Calculated properties

Mg4GeSiO8 (F-43m); MACE-MPA-0 (machine-learned potential); bulk modulus B0 158 GPa
AgCu2Sn (Fm-3m); PET-MAD-S 1.6 (machine-learned potential); bulk modulus B0 104 GPa
InGaS2 (P-6m2); MACE-MPA-0+D3(BJ) (machine-learned potential); bulk modulus B0 24 GPa
half-Heusler ScAuSn; r²SCAN; bulk modulus B0 101 GPa
KBiF4 (Cmmm); SevenNet-l3i5 (machine-learned potential); bulk modulus B0 27 GPa
MgSnS2 (P4/mmm), using the MgSnSe2 cell parameters; PBE; bulk modulus B0 34 GPa
FeCo2Si6 (P-3m1); SevenNet-l3i5 (machine-learned potential); bulk modulus B0 182 GPa
LiGa2 (Fm-3m); RPBE; bulk modulus B0 31 GPa
Ta3Nb3Al4 (Amm2); MACE-MPA-0 (machine-learned potential); bulk modulus B0 204 GPa
Sn2Pb3Si3 (P3m1); PBE; bulk modulus B0 37 GPa
scandium iodide (ScI3) (P-31m); LDA; bulk modulus B0 15 GPa
alpha-aluminum; PBE+D3; bulk modulus B0 84 GPa [experimental value: bulk modulus 76 GPa (fcc)]
tetragonal hafnia; MACE-MPA-0+D3(BJ) (machine-learned potential); bulk modulus B0 186 GPa [experimental value: HfO2 (PbCl2 type, Pnma): bulk modulus 340 GPa]
Co3Pt2Cu2 (I4/mmm); PET-OMat-S (machine-learned potential); bulk modulus B0 187 GPa
SiSn (P6_3mc); LDA; bulk modulus B0 66 GPa
Ga3P2As (Imm2); PBEsol; bulk modulus B0 80 GPa
Al2InGaO6 (P-3m1); MACE-MPA-0+D3(BJ) (machine-learned potential); bulk modulus B0 197 GPa
AlBNSb (P-6m2); PBE+D3; bulk modulus B0 64 GPa
germanium selenide (GeSe) (Pnma), using the GeS cell parameters; rVV10; bulk modulus B0 53 GPa [experimental value: unstrained GeSe (Pnma): bulk modulus 37.9 GPa]
W3Ti2Si4 (C2/m); MACE-MPA-0 (machine-learned potential); bulk modulus B0 216 GPa
WMoRu6 (P-6m2); PBEsol; bulk modulus B0 334 GPa
ZnCdGa4O8 (F-43m); MACE-MPA-0 (machine-learned potential); bulk modulus B0 158 GPa
zinc-blende SnC (F-43m); PBE; bulk modulus B0 115 GPa
Sc2GaN3 (P-3m1); PET-OMat-S (machine-learned potential); bulk modulus B0 197 GPa